ordered Sn0.2Si0.4Ge0.4 in Cm, #8 | HSE12s | calculated minimum vertical band gap: 0.984 eV
HfZrN2O in I4mm, #107 | PET-OMAD-S (machine-learned potential) (remark: without LO-TO splitting) | top zone-centre optical mode: 761 cm^-1
CrAs2 in C2/m, #12 | r2SCAN | density of electronic states g(E) within roughly 0.2 eV on either side of the Fermi level: 0.377 states/eV per atom
Pb4CGe3 in P-4m2, #115 | HSE06 | density of electronic states g(E) within roughly 0.2 eV on either side of the Fermi level: 0.208 states/eV per atom
LiZnAs in R-3m, #166 | r2SCAN+rVV10 | direction-averaged hole mass m_h (harmonic mean): 0.219 m₀
VSiSb in P4/nmm, #129 | PBEsol (remark: without LO-TO splitting) | top zone-centre optical mode: 400 cm^-1
GaAsO4 in I-4, #82 | PBEsol | electron effective mass m*: 0.52 m₀
B3AlAsSb3 in R3m | TM | calculated band-gap energy: 0.0 eV
MgAgInSe3 in Cm | optB86b-vdW | calculated minimum vertical band gap: 0.245 eV
hexagonal LiO, -1% [11-20] uniaxial strain | WC | calculated minimum vertical band gap: 2.049 eV [observed: unstrained LiO (P63/mmc): optical gap = 3.0 eV (powder, 295 K, UV/Vis diffuse reflectance)]
MgCd3Se2Te2 in Amm2, #38 | PET-MAD-S 1.6 (machine-learned potential) | arithmetic mean of the Voigt and Reuss shear moduli: 13.96 GPa | Hill-averaged Young's modulus: 37.67 GPa | Poisson's ratio (Voigt–Reuss–Hill average): 0.349 | isotropic aggregate V_P: 3.430 km/s | S-wave velocity of the polycrystalline material: 1.652 km/s | Debye characteristic temperature from elastic data: 175.2 K
ordered In0.4Al0.6Sb in Imm2, #44 | r2SCAN | formation enthalpy: -0.3 eV atom⁻¹
Cs2RbNa3As2 in R-3m, #166 | LDA (remark: doubtful: the cell and its end members may not have kept one structure) | mixing energy relative to Cs3Na3As2 and Rb3Na3As2 in the R-3m structure: 16.50 meV atom⁻¹
BeZn4S4Te in R3m, #160, -2.4% [11-20] uniaxial strain | PBEsol (remark: without LO-TO splitting) | top zone-centre optical mode: 586 cm^-1
YGaAl3N5 in Imm2, #44, (100) biaxial strain, ε = +1% | PBEsol | strain energy E_s: 2.710 meV atom⁻¹ | average in-plane stress (tensile positive): 3.608 GPa
Au2CaSiTe4 in I-42m | r2SCAN | electron effective mass m*: 0.08 m₀
RbCN in Cc, #9, fixed KCN cell | mTASK | calculated band-gap energy: 7.5 eV
La2PdSi3 in Pmm2, #25, (001) biaxial strain, ε = +3% | r2SCAN+SOC | density of electronic states g(E) within roughly 0.2 eV on either side of the Fermi level: 0.404 states/eV per atom
Nb3W2Mo in P2/m, #10, +2.25% axial strain along [001] at fixed cross-section | PET-OMat-S (machine-learned potential) | lowest zone-center optical phonon frequency (negative if imaginary): 98.58 cm^-1
ordered Cs0.5Rb0.5Br2 in C2/m, #12 | PET-OMat-S+D3(BJ) (machine-learned potential) | S-wave velocity of the polycrystalline material: 0.905 km/s | Debye characteristic temperature from elastic data: 86.40 K
ZrTi5O3 in P31m, #157 | r2SCAN | lowest zone-center optical phonon frequency (negative if imaginary): 156.3 cm^-1
NbRu3 in P63/mmc, #194 | HISS | density of electronic states g(E) within roughly 0.2 eV on either side of the Fermi level: 0.789 states/eV per atom
YSF in P63mc, #186 | HSE06 | calculated band-gap energy: 4.3 eV
ordered GaTe0.25S0.75 in P3m1, #156, ε_biax = -2.25% in the (0001) plane, all other strains zero | ωB97X | calculated band-gap energy: 4.8 eV
Mg3BN3 in P4/mmm, #123, ε_biax = +3% in the (001) plane, all other strains zero | r2SCAN | strain energy E_s: 16.58 meV atom⁻¹ | average in-plane stress (tensile positive): 8.014 GPa
KCaAs in P4/nmm | HSE06 | calculated band-gap energy: 2.1 eV
Ti4GaGe in P4/mmm, #123, fixed V4GaGe cell | r2SCAN | bulk resistivity at room temperature: 44 uOhm cm
B2Al4N5As in P3m1, #156 | HSE06 | volume per atom: 11 Å3/atom
TaMoVCrC2 in P4mm, #99, -2% [110] uniaxial strain | HSE06 | volume per atom: 11 Å3/atom
HfZrTi2Ta4Ge4 in Amm2, #38, at 16 gigapascals | BEEF-vdW | density of electronic states g(E) within roughly 0.4 eV on either side of the Fermi level: 0.529 states/eV per atom
La2Pt2Zn in C2/m | r2SCAN | volume per atom: 23 Å3/atom
Fr2NbSeCl5 in I4mm, -3% uniaxial strain along [001] | PBEsol | strain energy E_s: 0.923 meV atom⁻¹ | axial stress under uniaxial loading (tensile positive): -0.341 GPa